Computed values

compound  symmetry  system  lab value  theory  remark  result
Ag3AsO3  R3c  ε_biax = +1.5% in the (0001) plane  -  AM05  -  mean electron mass 1.17 electron masses
Cs2PbF2Br4  C2/m  in the unit cell of Cs2SnF2Br4  -  B3PW91  -  theoretical smallest direct gap 2.745 eV
MoMnCoZn  F-43m  -  -  MACE-MPA-0 (machine-learned potential)  -  bulk modulus 177 GPa
double perovskite NaBa2O6I  -  -  highest zone-centre phonon = 713 cm⁻¹ (powder, Raman)  PBEsol  without LO-TO splitting  top optical phonon 713 cm⁻¹
Ca3NiVO6  R-3c  -  -  MACE-MPA-0 (machine-learned potential)  -  shear modulus (Hill average) 59.34 GPa; Young's modulus (Hill average) 153.3 GPa; elastic constant C11 210.6 GPa; elastic constant C12 91.97 GPa; elastic constant C13 55.64 GPa; elastic constant C33 277.7 GPa
ScHf4Fe5  P4/mmm  in the unit cell of ScTa4Fe5  -  PBEsol+DMFT  -  largest lasting moment of a d shell in the paramagnet 0.113 μB; largest instantaneous moment of a d shell 1.604 μB; mass enhancement of the quasiparticles 1.234
Pb3SSe2  C2/c  -  -  PET-OMAD-S (machine-learned potential)  -  bulk modulus 49 GPa
PbCd3SeTe3  Pmm2  ε_biax = -0.5% in the (001) plane  -  HSE06  -  theoretical band gap 1.70 eV
Hf6SnBi2  P-62m  [0001] axis strained uniaxially by -1.5%  -  r2SCAN  -  volume 22.6 Å³ per atom
Rb2Sc2As2S  I4/mmm  -  -  PET-MAD-S 1.6 (machine-learned potential)  -  shear modulus (Hill average) 20.53 GPa; Young's modulus (Hill average) 49.93 GPa; elastic constant C11 103.1 GPa; elastic constant C12 15.03 GPa; elastic constant C13 4.70 GPa; elastic constant C33 39.40 GPa
Mg2Y2Rh4SnSi3  C2/m  -  -  HISS  -  theoretical band gap 0.00 eV
ZrTa3CrN5  R3m  -  -  MACE-MPA-0 (machine-learned potential)  without LO-TO splitting  top optical phonon 511 cm⁻¹
BaSrCo4P8  P4/mmm  ε_biax = +1% in the (001) plane  -  TM  -  reflectance at 589 nm 45.77 %; refractive index at 589 nm 2.985; extinction coefficient at 589 nm 2.477; refractive index at 193 nm 2.118; extinction coefficient at 193 nm 1.852
Ni2PtCu4Al3  P3m1  at 4 GPa  -  SG4  -  theoretical band gap 0.00 eV
VFeCoNi  Pmmm  at 3 GPa  -  PBEsol  doubtful: the cells may be in different spin or electronic states, so their differences needn't come from the stated change  density of states within about 0.4 eV of the Fermi level 0.737 states/eV per atom; spin polarisation near the Fermi level -38.68 %; largest spin moment on one atom 1.679 μB
Fe5Co2Pt  R3m  -  -  EAM (force field)  -  volume 11.5 Å³ per atom